N5Nb4Zr (space group I4/mmm) / LDA / V/N: 11 Å^3/atom
3C-SiC (space group F-43m), +3% uniaxial strain along [110] / MEAM (force field) / V/N: 11 Å^3/atom [experiment: unstrained SiC (F-43m): volume = 10.35 Å³/atom (diffraction)]
rutile HfO2 (space group P42/mnm) / WC (remark: doubtful: it includes the strain energy of another functional's geometry) / formation energy: -3.6 eV per atom [experiment: HfO2 (monoclinic, P21/c): formation enthalpy = -1144.7 kJ/mol (298 K)]
Al2Co3Mn3N2 (space group Pmmm) / PBEsol / DOS within ~0.2 eV of E_F: 0.787 states/eV per atom / spin polarization near the Fermi level: -5.72 % / maximum site-projected spin moment: 0.786 Bohr magnetons
FeCo2Ni4Au (space group Pmm2), +1% biaxial strain in the (100) plane / PBEsol / longest Ni bond length in the first coordination shell: 2.656 angstrom / strain perpendicular to the (100) plane: -1.194 %
wurtzite ZnS (space group P63mc) / HSE06@PBE / calculated electronic band gap: 3.5 eV [experiment: band gap = 3.91 eV (2H, 2 K, gap at Gamma)]
SnO2 (space group P6422) / r2SCAN / theoretical density: 3.651 g/cm3 / average nearest-neighbor distance: 1.928 angstrom / lattice parameter along the a axis: 5.998 angstrom / lattice parameter c: 6.598 angstrom / average nearest-neighbor distance at the 4-coordinate Sn site: 1.928 angstrom [experiment: SnO2 (cassiterite, P42/mnm): density = 6.99 g/cm³ (gem-quality mineral)]
ZrMoN2 (space group P-3m1) / PET-MAD-S 1.6 (machine-learned potential) / B_0: 262 GPa
anatase TiO2 (space group I41/amd), +1.6% biaxial strain in the (100) plane / GFN1-xTB (tight binding) (remark: doubtful) / CBM effective mass: 1.08 m₀ [experiment: unstrained TiO2 (anatase, I41/amd): electron mass = 1 m_e (single crystal)]
alpha-NaFeO2-type BiKS2 / PBE0@PBE / calculated direct band gap: 3.081 eV [experiment: BiKS2 (alloy, Fm-3m): band gap = 1.23 eV (diffuse reflectance)]
Se3W (space group P6/mmm) / PET-MAD-S 1.6 (machine-learned potential) / Hill shear modulus: 25.22 GPa / Hill-averaged Young's modulus: 67.61 GPa / C11: 138.0 GPa / C12: 41.56 GPa / C13: 24.31 GPa / C33: 180.6 GPa
SnSi11 (space group Cm), -2.25% uniaxial strain along [001], other dimensions held / PBE0@PBE / calculated electronic band gap: 1.5 eV